crystal; space group; case; expt.; functional; volume [Å³/atom]
C15 ZrMo2; Fd-3m; -1.2% biaxial strain in the (001) plane; unstrained ZrMo2 (Fd-3m): volume = 18.15 Å³/atom (diffraction); GGA-PBE; 18.2